Simulation summary

The (112̄0) surface of hexagonal Na₃I₂Br [P6̄m2] (4.3 Å film) was studied in HSE06, where its theoretical energy gap equals 5.07 eV. Within HSE06@PBE, monoclinic Bi₂Sb₂Se₃Te₃ [Cm] is found to have a theoretical energy gap of 1.10 eV. monoclinic PdP₂ (palladium diphosphide) [C2/c] was studied in PBE, where its theoretical energy gap equals 0.34 eV. When PdP2 (C2/c) is measured, the band gap is 0.65 eV. An isolated sheet of In₃AlGa₂Se₄Te₂ was studied in PBE0@PBE, where its theoretical energy gap equals 2.83 eV. Within HSE06@PBE, orthorhombic Ga₂Al₂SbAs₃ [Fmm2] is found to have a theoretical energy gap of 1.15 eV. Within PBE, the (101̄0) surface of trigonal CoNi₂Al₃ [P3̄m1] (10.5 Å film) is found to have a theoretical energy gap of 0.00 eV. orthorhombic WMoSe₄ [Pmma] was studied in rev-vdW-DF2, where its theoretical energy gap equals 0.84 eV. Measurements on Mo0.5W0.5Se2 (monolayer, P63/mmc) find an optical gap of 1.65 eV (monolayer, 12 K, photoluminescence). Within PBE, the (010) surface of Ga2AlNAs2 [Imm2] (3.8 Å film) is found to have a theoretical energy gap of 0.73 eV. trigonal Cs₃BiAs₂F₁₈ [P3̄] was studied in HSE06@PBE, where its theoretical energy gap equals 5.46 eV. Within PBE, magnesium aluminate spinel is found to have a theoretical energy gap of 5.61 eV. The (112̄0) surface of rhombohedral Ga₂NAs [R3m] (7.3 Å film) was studied in revPBE+D3(BJ), where its theoretical energy gap equals 0.52 eV. A sheet of Ni2STe [R3m] (4 layers) was studied in LDA, where its theoretical energy gap equals 0.00 eV. The (110) surface of 3C-SiC [F-43m] (13.9 Å film, hydrogen-capped) was studied in PBE+D3(BJ), where its theoretical energy gap equals 1.67 eV. Experimentally, bulk SiC (3C, F-43m) has a band gap of 2.39 eV. CaCoSi2O6 [C2/c] was studied in HSEsol, where its theoretical energy gap equals 4.16 eV. The (112̄0) surface of hexagonal CuInS₂ (copper indium sulfide) [P6₃/mmc] (3.9 Å film) was studied in LDA, where its theoretical energy gap equals 1.80 eV. Measurements on bulk CuInS2 (chalcopyrite, I-42d) find a band gap of 1.54 eV. monoclinic Sb₄S₃Se₃ [P2/m] was studied in PBE+D3 (remark: doubtful: the gap is so narrow that the bands may be crossed or inverted), where its theoretical energy gap equals 0.04 eV. When Sb4S3Se3 (alloy, Pnma) is measured, the band gap is 1.33 eV (nanostructure, optical absorption).